SnInCuTe4 in I-4
functional: r2SCAN+rVV10
magnetic moment: 0.00 μB per atom

Sr10As9 in R-3m
functional: r2SCAN+rVV10
volume: 31.5 Å³ per atom

Tl2LuLi in P4/mmm
functional: PBEsol with the coupling to phonons, with spin-orbit coupling
Sommerfeld coefficient γ, with spin-orbit coupling: 5.22 mJ/(mol K²)

copper antimony diselenide in F-43m
functional: r2SCAN
magnetic moment: 0.00 μB per atom

InPb in P4/nmm
functional: r2SCAN+rVV10
density: 9.49 g/cm³
energy above competing phases: 9 meV/atom
cohesive energy: 2.87 eV/atom
states at Fermi level: 0.49 per eV per atom

SrBaI2F2 in P4mm
functional: rev-vdW-DF2
formation energy: -2.98 eV per atom

SnBaLi2S4 in I-42m
functional: HSE06
theoretical band gap: 3.59 eV
experimental value: band gap = 3.07 eV (tetragonal)

Ni4MgTh in F-43m
functional: r2SCAN
volume: 14.6 Å³ per atom

LaThO2(IO4) in Pc
functional: r2SCAN+D4
formation energy: -2.65 eV per atom

Ag3NaSe2 in P-3m1
functional: r2SCAN
density: 5.07 g/cm³
cohesive energy: 2.81 eV/atom

GaNa3K2O4 in Pmc2_1, temperature: 300
functional: Boltzmann equation in PET-MAD, on a structure that the potential relaxed and DFT didn't
share of the lattice thermal conductivity that is tunnelling between modes at 300 K by the Boltzmann equation in a learned potential: 48 %
share of the heat-carrying phonons' scattering that is by four-phonon collisions at 300 K by the Boltzmann equation in a learned potential: 12 %
free path beyond which half of the heat is carried at 300 K by the Boltzmann equation in a learned potential: 6.4 nm

Sb2Se2ICl in Pmn2_1
functional: r2SCAN+rVV10
volume: 29.8 Å³ per atom

Ir3ReB2 in I4/mmm
functional: r2SCAN
volume: 12.5 Å³ per atom

WSr3O4F4 in P-43m
functional: r2SCAN
volume: 15.8 Å³ per atom

CdLi4B4 in P-3m1
functional: r2SCAN
magnetic moment: 0.00 μB per atom

Li4Na2S3 in I4/mmm
functional: HSE06
theoretical band gap: 4.45 eV

Sn2SrLi in Cmcm
functional: PBEsol
resistivity at 300 K of a square wire 8 nm wide: 41.7 μΩ cm

CrCs2Cl6 in Fm-3m
functional: r2SCAN+rVV10
volume: 28.5 Å³ per atom

TlGeCl3 in R-3
functional: PBE
volume: 37.6 Å³ per atom

cobalt trifluoride in R-3c
functional: r2SCAN
volume: 12.0 Å³ per atom
experimental value: volume = 12.09 Å³/atom (diffraction)

IrI2Cl in C2/m
functional: r2SCAN, of the electrons alone
birefringence: 0.552
refractive index: 2.448

TaGeSb in P4/nmm
functional: r2SCAN
volume: 19.1 Å³ per atom

PtCaN in P-6m2
functional: r2SCAN+rVV10, for the best-conducting or the mean polarisation
photon energy at which transitions between bands give an ε2 of 1 for the best-conducting or the mean polarisation: 4.34 eV
energy of the lowest plasmon for the best-conducting or the mean polarisation: 4.06 eV

LiPS4 in C2/m
functional: r2SCAN+rVV10
volume: 23.6 Å³ per atom